Calculated properties

AuBr3 [P-1], at 4.5 GPa
functional: DFT (LDA)
atomic volume: 23.5 Å³ per atom
experiment: AuBr3 (P21/c) at ambient pressure: volume = 30.66 Å³/atom (diffraction)

Mo$_4$NbSi [No. 38]
functional: PET-OMat-S (machine-learned potential)
atomic volume: 15.6 Å³ per atom